Calculated properties

| Compound | Space group | Case | observed | Theory | Remark | ω_max(Γ) [cm⁻¹] |
|---|---|---|---|---|---|---|
| 2H-tungsten diselenide | - | biaxial ε_∥ = -2%, (0001) plane | unstrained WSe2 (P63/mmc): highest zone-centre phonon 310 cm⁻¹ (resonant Raman scattering) | LDA | without LO-TO splitting | 315 |
| InAl2As3 | P3m1 | +2.4% uniaxial strain along [0001], other dimensions held | - | SevenNet-l3i5 (machine-learned potential) | without LO-TO splitting | 328 |
| KSrTiBiO₆ | F4̄3m | - | - | SevenNet-0 (machine-learned potential) | without LO-TO splitting | 710 |
| wurtzite CdSe | P63mc | - | - | PET-OMat-S+D3(BJ) (machine-learned potential) | without LO-TO splitting | 186 |
| GaBP₂ | P4̄m2 | - | - | MACE-MPA-0 (machine-learned potential) | without LO-TO splitting | 492 |
| PbSrHf₂O₆ | P4mm | - | - | PBE | doubtful; without LO-TO splitting | 742 |
| Mg₅ZnSe₆ | P4/mmm | - | - | PBEsol | without LO-TO splitting | 273 |
| MgZn₃S₄ | P3m1 | - | - | PBEsol | without LO-TO splitting | 389 |
| Cd6S5Se | P3m1 | - | - | Stillinger-Weber (force field) | without LO-TO splitting | 379 |
| Cu₂H₂OS | Pm | biaxial ε_∥ = -1.6%, (001) plane | - | MACE-MPA-0 (machine-learned potential) | without LO-TO splitting | 3463 |
| SnTiSi₂O₈ | Cmmm | - | - | PBE | without LO-TO splitting | 818 |
| FeCoNi | Pmm2 | - | - | EAM (force field) | without LO-TO splitting | 306 |
| hafnium monosilicide | Cmmm | - | - | WC | without LO-TO splitting | 318 |
| germanium monoselenide | - | two-dimensional (2D) nanosheet | - | PBEsol | without LO-TO splitting | 238 |
| trigonal Te | P3121 | -2% biaxial strain in the (0001) plane | unstrained Te (hexagonal (trigonal) tellurium, P3121): highest zone-centre phonon 141.1 cm⁻¹ (Raman) | PBE+D3(BJ) | without LO-TO splitting | 126 |
| tetragonal BTO | P4mm | +1% equibiaxial strain in (100), other strain components zero | unstrained BaTiO3 (P4mm): highest zone-centre phonon 515 cm⁻¹ (single crystal, Raman) | r2SCAN | without LO-TO splitting | 567 |
| ZrWSe₂S₂ | P3m1 | - | - | GFN1-xTB (tight binding) | doubtful: it relaxed to a cell whose proportions differ from the given one's by over 8%; without LO-TO splitting | 377 |
| tungsten(VI) oxide | Pm3̄m | uniaxial strain ∥ [001]: -0.8% | - | LDA | without LO-TO splitting | 639 |
| AsSbSeTe₂ | Imm2 | - | - | PET-OMat-S (machine-learned potential) | without LO-TO splitting | 174 |
| magnesium selenate | Cmcm | - | - | r2SCAN | without LO-TO splitting | 970 |
| cadmium telluride | - | uniaxial strain ∥ [111]: -4.5% | unstrained CdTe (F-43m): highest zone-centre phonon 141 cm⁻¹ (Raman scattering) | Stillinger-Weber (force field) | without LO-TO splitting | 173 |
| Hg₄Te₃Se | P4̄3m | - | - | PET-OMat-S+D3(BJ) (machine-learned potential) | without LO-TO splitting | 148 |
| B2 cobalt aluminide | - | uniaxial strain ∥ [111]: +2% | - | r2SCAN | without LO-TO splitting | 353 |
| ZrCuSi2 | P4/nmm | -3% biaxial strain in the (001) plane | - | r2SCAN | without LO-TO splitting | 376 |
| RbCuTe | P4/nmm | biaxial ε_∥ = +1%, (001) plane | - | PBE | without LO-TO splitting | 114 |
| PbZnSe₂ | R3̄m | - | - | SevenNet-l3i5 (machine-learned potential) | without LO-TO splitting | 148 |
| LaTiAsO₆ | P312 | - | - | PBE | without LO-TO splitting | 669 |
| scandium mononitride | F4̄3m | at the lattice parameters of InN | ScN (Fm-3m): highest zone-centre phonon 340.7 cm⁻¹ (film, spectroscopic ellipsometry) | PET-OMat-S+D3(BJ) (machine-learned potential) | without LO-TO splitting | 423 |
| H₂ZnO₂ | - | two-dimensional (2D) nanosheet, +1% equibiaxial in-plane strain | - | r2SCAN | without LO-TO splitting | 3863 |
| C | - | sheet | - | LDA | without LO-TO splitting | 1601 |
| Ba₂ZrPbO₆ | P4/mmm | - | - | MACE-MPA-0 (machine-learned potential) | without LO-TO splitting | 634 |
| Si₆GeSn₅ | P3m1 | - | - | PET-OMat-S+D3(BJ) (machine-learned potential) | without LO-TO splitting | 432 |